r2SCAN gives CaPdIn5 in P4/mmm a phonon-limited basal-plane resistivity at 300 K of 12.06 μΩ-cm, a phonon resistivity ρ<sub>ph</sub> parallel to c at T = 300 K of 17.69 μΩ-cm, a λ of 0.390 and an electron mean free path at 300 K of 11.51 nm.
As measured, unstrained CdSiP2 (chalcopyrite, I-42d) has a band gap of 2.2 eV (0 K). HSE06 gives CdSiP2 in I-42d (+1.5% uniaxial strain along [100]) a calculated E<sub>g</sub> of 1.96 eV.
PET-OMAD-S (machine-learned potential) predicts that LaAg2Al2 in I4/mmm (at 6 GPa) (remark: doubtful: it relaxed to a cell whose proportions differ from the given one's by over 8%; without LO-TO splitting) has a highest phonon wavenumber at q = 0 (without LO–TO splitting) of 378 cm-1.
PET-OMat-S (machine-learned potential) predicts that MgNi2In in P63/mmc has a volume of 15.4 Å3/atom.
HSE06 predicts that Zr<sub>3</sub>SiSe in Cmcm, orthorhombic has a frequency of the lowest Γ-point optical mode (negative values denote imaginary frequencies) of 81.29 cm-1.
PBEsol gives orthorhombic PtSi in Pnma, orthorhombic (-2% uniaxial strain along [001]) (remark: without LO-TO splitting) a highest phonon wavenumber at q = 0 (without LO–TO splitting) of 410 cm-1.
As measured, unstrained LuVO4 (I41/a) has a highest zone-centre phonon of 830 cm⁻¹ (Raman). PBEsol gives scheelite-type LuVO<sub>4</sub> (+2.4% biaxial strain in the (110) plane) (remark: without LO-TO splitting) a highest phonon wavenumber at q = 0 (without LO–TO splitting) of 831 cm-1.
HSE06 gives Mg<sub>6</sub>In<sub>2</sub>O in P4/mmm, tetragonal a ΔE<sub>f</sub> of -0.56 eV/atom.